First-principles data

r2SCAN run on TaNbFe4 in F-43m finished: tantalum 5d occupation number per atom = 4.1, Ta 5d-band center vs. EF (occupied states) = -2.43 eV, niobium 4d occupation number per atom = 4.4, Nb 4d-band center vs. EF (occupied states) = -2.40 eV, iron 3d occupation number per atom = 6.7, Fe 3d-band center vs. EF (occupied states) = -2.70 eV
r2SCAN run on tetragonal CuPd₃Si₄Y₂ in P-4m2 finished: average volume per atom = 16.8 Å³ per atom
r²SCAN+rVV10 run on tetragonal BeSiTe₄Tl₂ in I-42m finished: shortest Be–Te distance = 2.50 Å, shortest Si–Te distance = 2.53 Å, shortest Tl–Tl distance = 3.28 Å
HSE06 run on orthorhombic Ag₂GeS₃ in Imm2 finished: calculated min. direct gap = 0.88 eV, bandgap calculated with spin–orbit coupling (SOC) = 0.79 eV, calculated minimum vertical band gap in the presence of SOC = 0.87 eV [measured: Ag2GeS3 (Cmc21): smallest direct gap 2.13 eV (powder, UV-vis diffuse reflectance), band gap 1.98 eV (optical absorption edge)]
r2SCAN run on PdAlF6 in P-1 finished: ΔEf = -2.60 eV atom⁻¹
r2SCAN run on monoclinic CuSr₂Zn₂ in C2/m finished: copper 3d occupation number per atom = 9.9, Cu 3d-band center vs. EF (occupied states) = -2.96 eV, zinc 3d occupation number per atom = 10, Zn 3d-band center vs. EF (occupied states) = -7.39 eV
r2SCAN run on orthorhombic B₄MgMo in Immm finished: ωp = 3.89 eV, r.m.s. Fermi speed = 4.88 ×10⁵ m/s, product of resistivity and mean free path = 17.8 ×10⁻¹⁶ Ω m², smallest principal plasma frequency = 2.67 eV, largest principal value of ωp = 4.39 eV, ρλ product along the best axis = 14.4 ×10⁻¹⁶ Ω m²
r2SCAN run on orthorhombic Au₅BiPd₆ in Immm finished: average volume of palladium atoms by Bader partitioning = 15.6 Å³, average volume of gold atoms by Bader partitioning = 17.9 Å³, average volume of bismuth atoms by Bader partitioning = 18.0 Å³